r²SCANh run on monoclinic C₅H₁₃O₃P (P2₁/c), 1 GPa finished: calculated lowest direct bandgap = 6.706 eV
PBEsol run on tetragonal Ca₄K₂RbCsSb₄ (I4mm) finished: E_form = -0.81 eV/atom
PBEsol run on rhombohedral Nb₄Hf₃N₇ (R3̄m), 6 GPa finished: volume = 10.6 Å³ per atom
PBEsol run on cubic InCo₂Zr (Fm3̄m) finished: volume = 14.8 Å³ per atom
LDA run on Ag2ClI (P3m1), +1.5% uniaxial strain along [11-20] finished: strain-induced change in total energy = 0.265 meV atom⁻¹, uniaxial stress (+ tensile, − compressive) = 0.231 GPa
MS-B86bl run on Sc2Rh4ZnSn (R-3m) finished: mean density of states in a window of roughly ±0.2 eV centred on EF = 0.165 states/eV per atom
PBEsol run on NiAs-type zirconium monotelluride finished: volume = 23.0 Å³ per atom; vs lab value: volume = 22.49 Å³/atom (diffraction)
MACE-MPA-0 (machine-learned potential) run on monoclinic Fe₇ScZr (Cm) (remark: without LO-TO splitting) finished: maximum zone-center phonon frequency (no LO-TO splitting) = 269 1/cm
LDA run on TiMo3S2Se4Te2 (P3m1) finished: magnetization M = 0.00 μ_B/atom
BLYP run on tetragonal Al₃NiRhPt (P4mm), +2.4% strain along the [110] axis, no transverse cell relaxation finished: mean density of states in a window of roughly ±0.2 eV centred on EF = 0.400 states/eV per atom
rVV10 run on trigonal ScMg₂As₂ (P3̄m1) finished: mean density of states in a window of roughly ±0.2 eV centred on EF = 0.499 states/eV per atom
r2SCAN run on trigonal Zr₃Hf₂N₄ (P3̄m1), 12 GPa finished: volume = 12.6 Å³ per atom
optB86b-vdW run on triclinic Si₂H₇N₃O₂ (P1̄) finished: me* = 3.20 m0
N12 run on trigonal BiZn₂CdSb (P3̄m1), -1% (0001) biaxial strain finished: mean density of states in a window of roughly ±0.2 eV centred on EF = 0.348 states/eV per atom, strain-induced change in total energy = 1.586 meV atom⁻¹, mean in-plane stress (negative in compression) = -0.862 GPa
PBEsol run on orthorhombic ZnNiCoO₄ (Imma) finished: unit-cell edge length a = 5.662 angstrom, b-axis length = 5.692 angstrom, unit cell dimension c = 8.262 angstrom, density = 6.162 g/cm^3, nearest-neighbor distance averaged over all atoms = 1.899 angstrom, minimum distance from Ni to its nearest neighbors = 1.914 angstrom
PBEsol run on Cu2MgCl4 (Aem2) finished: volume = 21.6 Å³ per atom